DFT results

| Formula | Symmetry | System | Theory | Remark | Result | experiment |
|---|---|---|---|---|---|---|
| cubic AgCu₃Mg₄Sb₄ | P4̄3m | - | PBEsol | - | DOS near E_F (about ±0.4 eV) 0.135 states/eV per atom; VRH shear modulus G 34.00 GPa; Young's modulus (Voigt–Reuss–Hill average) 88.24 GPa; max. Γ phonon freq. (computed cell) 232.8 cm⁻¹; mixing enthalpy with respect to F4̄3m MgAgSb and F4̄3m MgCuSb 5.047 meV/atom; ν_H 0.298 | - |
| cubic Al₂Y₆N | Fm3̄m | - | PET-OMAD-S (machine-learned potential) | - | compression modulus 63 GPa | - |
| alpha-molybdenum diboride | P6/mmm | - | optB86b-vdW | - | average volume per atom 9 A^3/atom | volume 8.14 Å³/atom (diffraction) |
| hexagonal CuPt | P6₃/mmc | - | HSE12 | - | DOS near E_F (about ±0.4 eV) 0.272 states/eV per atom | - |
| cubic manganese aluminum (MnAl) | Pm3̄m | +2% equibiaxial strain in (111), other strain components zero | HSE06 | - | total magnetic moment per atom 1.8 μB per atom | - |
| monoclinic PbInTlBr₂I₂ | Cm | - | LDA | - | effective mass of electrons 0.47 m₀ | - |
| MoZrCrRu | P4mm | - | WC | - | theoretical band-gap energy 0.0 eV | - |
| In3GaAs3Sb | Pm | - | AM05 | - | formation energy from the elements -0.2 eV/atom | - |
| orthorhombic Sc₂BiLaO₆ | Imm2 | - | r2SCAN | without LO-TO splitting | highest phonon wavenumber at q = 0 (without LO–TO splitting) 684 cm⁻¹ | - |
| orthorhombic Sn₃CoRe₂ | Cmmm | - | PBEsol+DMFT | - | highest long-lived on-site d-electron moment in the paramagnetic (PM) phase 0.404 Bohr magnetons; largest instantaneous d-electron local moment 1.426 Bohr magnetons; mass enhancement m*/m 1.314 | - |
| orthorhombic AuLaSe₂ | Pnnm | -4.5% equibiaxial strain in (010), other strain components zero | HSE06 | - | theoretical band-gap energy 1.9 eV | - |
| trigonal GeTiS₂Se₂ | P3m1 | - | LDA | - | theoretical band-gap energy 0.0 eV | - |